Simulation summary

rev-vdW-DF2 predicts that GeAt$_2$ (P6$_3$mc) has a CBM effective mass of 0.17 m_e. DFT (r2SCAN) predicts that InGa$_6$As$_3$Sb$_4$ (R3m) has a formation energy of -0.26 eV per atom. mBJ gives LaTlSe2 (R-3m) an orientationally averaged effective hole mass (harmonic average) of 0.427 m_e. Measurements on AgNbO3 (Pbcm) find a volume of 12.15 Å³/atom (292 K, diffraction). TM gives AgNbO$_3$ (C2/m) a volume of 13.0 A^3/atom. optB88-vdW predicts that C$_{10}$H$_9$N$_3$ (P$\bar{1}$) (at 1 gigapascals) has an orientationally averaged effective hole mass (harmonic average) of 2.980 m_e. rev-vdW-DF2 gives Zr$_5$S$_2$Se$_4$Te$_4$ (P3m1) a density of states within about 0.4 eV of the Fermi energy of 0.303 states/eV per atom. DFT (r2SCAN) gives YMn2Sn2 (I4/mmm, tetragonal) (remark: not the ground state; doubtful) a formation energy of -0.36 eV per atom. DFT (PBEsol) predicts that BaSrRu2Rh4In8 (P2/m) has a volume of 21.4 A^3/atom. DFT (r2SCAN) gives Rb$_4$HfO$_4$ (I$\bar{4}$2m) a CBM effective mass of 0.55 m_e. MS-PBEl gives Zn$_3$Sn$_5$ (Pmmm) a calculated energy gap of 0.00 eV. DFT (PBEsol) gives BeCd$_3$S$_4$ (I$\bar{4}$2m) an elastic constant C$_{13}$ of 59.67 GPa, an elastic constant C$_{33}$ of 88.22 GPa, an elastic constant C$_{44}$ of 33.95 GPa, a polycrystalline Poisson's ratio ν (Hill average) of 0.341, a v$_L$ (polycrystal) of 4.735 km s⁻¹ and an isotropic aggregate V$_S$ of 2.324 km s⁻¹. In the lab, AlN (phase not stated) shows a band gap of 6.2 eV (298 K, second group's measurement, ±0.1 eV, optical absorption). r²SCANh gives AlN (R3m) a calculated energy gap of 5.18 eV. PET-OMAD-S (machine-learned potential) predicts that Sn2Pb7Si (Cm) has a lowest zone-center optical phonon frequency (negative if imaginary) of 13.47 1/cm. RPA@PBEsol gives Ti3Ir (Immm) (remark: doubtful: it includes the strain energy of another functional's geometry) an energy difference ΔE with respect to the Pm$\bar{3}$n phase of -1.17 meV per atom. DFT (r2SCAN) gives IrHgTe$_4$ (P2/m) (remark: doubtful: it includes the strain energy of another functional's geometry) a formation energy of -0.16 eV per atom. r²SCAN+D3(BJ) predicts that C$_{14}$H$_{16}$N$_2$S$_6$ (P$\bar{1}$) (at 4 gigapascals) has an a-axis lattice constant of 4.109 angstrom, a lattice parameter b of 9.160 angstrom, a unit cell dimension c of 9.616 angstrom, a crystal density of 1.898 g/cm3, a mean nearest-neighbour distance of 1.238 angstrom and an average distance from the S site to its first coordination shell of 1.738 angstrom. WC gives TlMgSbBr$_6$ (P$\bar{3}$1c) (remark: doubtful: it includes the strain energy of another functional's geometry) a formation energy of -1.07 eV per atom. DFT (r2SCAN) predicts that MnSiN$_2$ (P6$_3$/mmc) (remark: not the ground state) has a net magnetization of 0.75 μ_B/atom. MS0 predicts that Cu2B2SSe3 (P1) (C2 order with 50% unlike pairs) has a calculated energy gap of 1.75 eV. DFT (r2SCAN) predicts that Zn$_4$InPbSi$_2$As$_8$ (Amm2) (+2% [010] uniaxial strain) has a calculated energy gap of 0.00 eV. optB88-vdW predicts that C$_6$H$_8$N$_2$O$_2$ (P2$_1$/c) (+1.2% biaxial strain parallel to (001)) has a calculated smallest direct gap of 2.252 eV. hybrid DFT (HSE06) gives RhNi$_3$Al$_4$ (P4/mmm) a formation energy of -0.85 eV per atom. DFT (r2SCAN) predicts that SrMgS$_2$O$_8$ (R$\bar{3}$) has an a-axis lattice constant of 4.787 angstrom, a unit cell dimension c of 21.20 angstrom, a crystal density of 3.600 g/cm3 and a mean nearest-neighbour distance of 1.633 angstrom. DFT (PBEsol) predicts that Ag$_5$Sn$_4$ (I4/mmm) has a volume of 20.4 A^3/atom. MVS gives TiNbV$_2$N$_4$ (P4/mmm) a density of states within about 0.2 eV of the Fermi energy of 0.702 states/eV per atom. GW (G0W0 from HSE06) gives Pb$_2$AlTaO$_6$ (P4/mmm) (same cell size and shape as Pb$_2$FeTaO$_6$) a lowest photon energy hν with α ≥ 10 μm⁻¹ of 4.843 eV, a reflectivity at 589 nm of 16.25 %, an index of refraction at 589 nm of 2.351, an extinction coefficient at 589 nm of 0.000, an index of refraction at 193 nm of 3.225 and an extinction coefficient at 193 nm of 1.875. DFT (LDA) gives Ti$_4$NiGaN$_2$ (P$\bar{6}$m2) (ε = -1.5% along [1$\bar{1}$00], all other strain components zero) a density of states within about 0.2 eV of the Fermi energy of 0.727 states/eV per atom. DFT (LDA) gives Mn$_2$Se$_3$ (P2$_1$/m) a net magnetization of 1.46 μ_B/atom. MACE-MPA-0 (machine-learned potential) predicts that Sr$_2$TiPtO$_6$ (P4/mcc) has a formation energy of -2.44 eV per atom. DFT (r2SCAN) gives Al2SbBi (P-4m2) (on the lattice of Ga2SbBi) a compression modulus of 53 GPa. r²SCAN+D3(BJ) predicts that V$_2$MoS$_8$ (Cmm2) (at 0.5 gigapascals) has a longest S bond length in the first coordination shell of 2.380 angstrom and a relative volume change of -2.305 %. DFT (r2SCAN) gives Sn$_4$C$_2$TeSe (P$\bar{6}$m2) a compression modulus of 82 GPa.